Calculated properties

SbSn [Fm-3m, cubic], in the SnAs lattice by PBEsol (remark: doubtful) => DOS near E_F (about ±0.2 eV) 0.339 states/eV per atom
AlGa2 [Fm-3m, cubic] by PBE (remark: doubtful) => DOS near E_F (about ±0.2 eV) 0.416 states/eV per atom, mean carrier speed at the Fermi energy 12.21 10⁵ m/s
Ta2MoN3 [P-6m2] by r2SCAN => DOS near E_F (about ±0.2 eV) 0.375 states/eV per atom
L11 CuPt, at 10 GPa by PBEsol (remark: doubtful) => DOS near E_F (about ±0.2 eV) 0.405 states/eV per atom, unscreened plasma frequency along c 5.159 eV
Al2CaGa2 [P-3m1, trigonal] by optB88-vdW => DOS near E_F (about ±0.2 eV) 0.454 states/eV per atom
tetragonal YC2 [I4/mmm], -3% uniaxial strain along [001], other dimensions held by PBEsol => DOS near E_F (about ±0.2 eV) 0.236 states/eV per atom, mean carrier speed at the Fermi energy 9.976 10⁵ m/s, direction-averaged Drude plasma frequency 7.224 eV, basal-plane Drude plasma energy ħω_p 6.642 eV, unscreened plasma frequency along c 8.265 eV, (ρλ)_avg over directions 10.06 10⁻¹⁶ Ω m²
Ru2TaTi [P4/mmm, tetragonal] by PBEsol => DOS near E_F (about ±0.2 eV) 0.773 states/eV per atom, mean carrier speed at the Fermi energy 3.465 10⁵ m/s, VRH shear modulus G 86.03 GPa, modulus of elasticity (Hill average) 231.7 GPa, C11 379.2 GPa, C12 154.0 GPa
AlCu6Rh [P-6m2, hexagonal] by PBEsol => DOS near E_F (about ±0.2 eV) 0.372 states/eV per atom, VRH shear modulus G 58.61 GPa, modulus of elasticity (Hill average) 158.1 GPa, C11 260.1 GPa, C12 157.0 GPa, C13 107.4 GPa
AgCo2Ge [Fm-3m], on the lattice of LiCo2Ge by LDA => DOS near E_F (about ±0.2 eV) 0.800 states/eV per atom, mean carrier speed at the Fermi energy 2.491 10⁵ m/s, largest atomic spin magnetic moment 0.000 μ_B
rock-salt TiC [Fm-3m], at 3 GPa by PBEsol => DOS near E_F (about ±0.2 eV) 0.149 states/eV per atom, direction-averaged Drude plasma frequency 3.588 eV, (ρλ)_avg over directions 23.84 10⁻¹⁶ Ω m²
TaWMo2 [P2/m] by optB86b-vdW => DOS near E_F (about ±0.2 eV) 0.413 states/eV per atom, mean carrier speed at the Fermi energy 7.472 10⁵ m/s
AuCu [P4/mmm, tetragonal], in the NiCu lattice by LDA => DOS near E_F (about ±0.2 eV) 0.184 states/eV per atom, mean carrier speed at the Fermi energy 13.73 10⁵ m/s
Al [Fm-3m] by r2SCAN => DOS near E_F (about ±0.2 eV) 0.357 states/eV per atom, mean carrier speed at the Fermi energy 15.33 10⁵ m/s, direction-averaged Drude plasma frequency 12.35 eV, (ρλ)_avg over directions 5.343 10⁻¹⁶ Ω m²; vs experimental value: plasma energy 15.1 eV (Drude plasma energy), product of resistivity and mean free path 7.6 10⁻¹⁶ Ω m² (single crystal, by Fuchs' model, residual resistivity against thickness)
STi [P-6m2, hexagonal] by PBE (remark: doubtful) => DOS near E_F (about ±0.2 eV) 0.207 states/eV per atom
CGeTi2 MAX phase [P63/mmc, hexagonal], biaxially strained by +1% in the (0001) plane by PBE => DOS near E_F (about ±0.2 eV) 0.400 states/eV per atom
TaW3 [Cmmm] by PBE => DOS near E_F (about ±0.2 eV) 0.386 states/eV per atom, mean carrier speed at the Fermi energy 7.178 10⁵ m/s
Ge4Sr [I4/mmm, tetragonal] by r2SCAN (remark: doubtful) => DOS near E_F (about ±0.2 eV) 0.353 states/eV per atom
Al2Cu [P-3m1, trigonal] by PBEsol => DOS near E_F (about ±0.2 eV) 0.271 states/eV per atom, mean carrier speed at the Fermi energy 9.376 10⁵ m/s, direction-averaged Drude plasma frequency 7.613 eV, basal-plane Drude plasma energy ħω_p 8.266 eV, unscreened plasma frequency along c 6.100 eV, (ρλ)_avg over directions 9.976 10⁻¹⁶ Ω m²
gray tin (Sn), biaxially strained by +2.25% in the (110) plane by PBE => DOS near E_F (about ±0.2 eV) 0.088 states/eV per atom
Si4TaW [Cmmm, orthorhombic] by LDA (VWN) => DOS near E_F (about ±0.2 eV) 0.237 states/eV per atom
N2NbTi [P4/nmm, tetragonal] by LDA => DOS near E_F (about ±0.2 eV) 0.437 states/eV per atom
AgCNi3 [Pm-3m, cubic] by r2SCAN => DOS near E_F (about ±0.2 eV) 0.586 states/eV per atom, spin polarization ratio near the Fermi energy 30.27 %, largest atomic spin magnetic moment 0.270 μ_B
BaIr2P2 [I4/mmm, tetragonal] by SCAN => DOS near E_F (about ±0.2 eV) 0.478 states/eV per atom
NbPt2 [Immm, orthorhombic] by PBEsol => DOS near E_F (about ±0.2 eV) 0.531 states/eV per atom, mean carrier speed at the Fermi energy 6.272 10⁵ m/s, VRH shear modulus G 124.3 GPa, modulus of elasticity (Hill average) 324.0 GPa, Poisson's ratio (Voigt–Reuss–Hill average) 0.304, isotropic aggregate V_P 5.059 km/s
rock-salt CZr [Fm-3m, cubic] by r2SCAN => DOS near E_F (about ±0.2 eV) 0.132 states/eV per atom
hcp Cd [P63/mmc, hexagonal] by PBE+D3 => DOS near E_F (about ±0.2 eV) 0.240 states/eV per atom, mean carrier speed at the Fermi energy 13.02 10⁵ m/s, direction-averaged Drude plasma frequency 7.869 eV, basal-plane Drude plasma energy ħω_p 7.574 eV, unscreened plasma frequency along c 8.426 eV, (ρλ)_avg over directions 12.26 10⁻¹⁶ Ω m²
alpha-Hf by LDA => DOS near E_F (about ±0.2 eV) 0.847 states/eV per atom, mean carrier speed at the Fermi energy 3.369 10⁵ m/s
Mo3Ti [Pm-3n] by PBE => DOS near E_F (about ±0.2 eV) 0.981 states/eV per atom
TiAgGa2 [P4/mmm] by PBEsol => DOS near E_F (about ±0.2 eV) 0.440 states/eV per atom, mean carrier speed at the Fermi energy 4.870 10⁵ m/s, VRH shear modulus G 56.20 GPa, modulus of elasticity (Hill average) 145.9 GPa, C11 179.4 GPa, C12 88.32 GPa
AlCuRh [F-43m, cubic] by LDA => DOS near E_F (about ±0.2 eV) 0.433 states/eV per atom, mean carrier speed at the Fermi energy 5.906 10⁵ m/s, VRH shear modulus G 7.34 GPa, modulus of elasticity (Hill average) 21.70 GPa, C11 174.1 GPa, C12 157.9 GPa
WGeSi [Fdd2], on the lattice of TiGeSi by LDA => DOS near E_F (about ±0.2 eV) 0.321 states/eV per atom
LaZn [Pm-3m, cubic], biaxially strained by -0.5% in the (110) plane by revPBE => DOS near E_F (about ±0.2 eV) 1.039 states/eV per atom, mean carrier speed at the Fermi energy 4.032 10⁵ m/s, elastic strain energy 0.213 meV atom⁻¹, average of the two in-plane principal stresses (tension taken as positive) -0.380 GPa